DFT results

Task: estimate the PBEsol result for trigonal PtRb2Ge2 (P-3m1).
Answer: volume 41.0 Å³/atom

Task: estimate the LDA result for tetragonal KBrF4 (I4/mcm).
Answer: volume 15.9 Å³/atom
When it is measured, the volume is 17.63 Å³/atom (diffraction).

Q: What does optB88-vdW give for ε-ZrH2 (I4/mmm) (-3.6% strain applied along the [100] axis)?
A: The volume is 9.2 Å³/atom.
In experiments on unstrained ZrH2 (I4/mmm), the volume is 9.13 Å³/atom (diffraction).

Q: What does PBE+D3(BJ) give for zinc-blende GaP (F-43m)?
A: The volume is 20.3 Å³/atom.
When it is measured, the volume is 20.24 Å³/atom (diffraction).

Q: What does PBE give for CrB-type CaSi?
A: The volume is 23.7 Å³/atom.
Measurements on it find a volume of 24.22 Å³/atom (diffraction).

Q: What does EAM (force field) give for CuAl (R-3m)?
A: The volume is 14.4 Å³/atom.
Experimentally, CuAl (C2/m) has a volume of 14.03 Å³/atom (diffraction).

Task: estimate the PBEsol result for hexagonal AuScGe (P63mc).
Answer: volume 18.2 Å³/atom
In the lab, it shows a volume of 18.34 Å³/atom (diffraction).

Q: What does PBEsol give for alpha-GaN?
A: The volume is 11.4 Å³/atom.
Experimentally, GaN (P63mc) has a volume of 11.52 Å³/atom (diffraction).

Q: What does PET-OMAD-S (machine-learned potential) give for rhombohedral CuBa2O2Cl (R-3m)?
A: The volume is 24.5 Å³/atom.
In experiments on it, the volume is 24.99 Å³/atom (diffraction).

Task: estimate the PBEsol result for antiperovskite Na3OCl.
Answer: volume 18.1 Å³/atom
Measurements on it find a volume of 18.18 Å³/atom (diffraction).

Q: What does PBEsol give for orthorhombic AlIn2N3 (Imm2)?
A: The volume is 13.6 Å³/atom.

Q: What does PBEsol give for rock-salt NaBr?
A: The volume is 25.9 Å³/atom.
In experiments on it, the volume is 26.65 Å³/atom (305 K, diffraction).

Q: What does PBEsol give for tetragonal Sc2SN (P4/mmm)?
A: The volume is 14.2 Å³/atom.

Task: estimate the LDA result for HfGeO4 (I41/a).
Answer: volume 10.0 Å³/atom
Experiment gives it a volume of 10.34 Å³/atom (diffraction).

Task: estimate the PET-OMAD-S (machine-learned potential) result for B2 IrSc (Pm-3m).
Answer: volume 16.2 Å³/atom
In experiments on it, the volume is 16.48 Å³/atom (diffraction).

Task: estimate the PET-OMat-S (machine-learned potential) result for NaCl-type CaSe.
Answer: volume 26.6 Å³/atom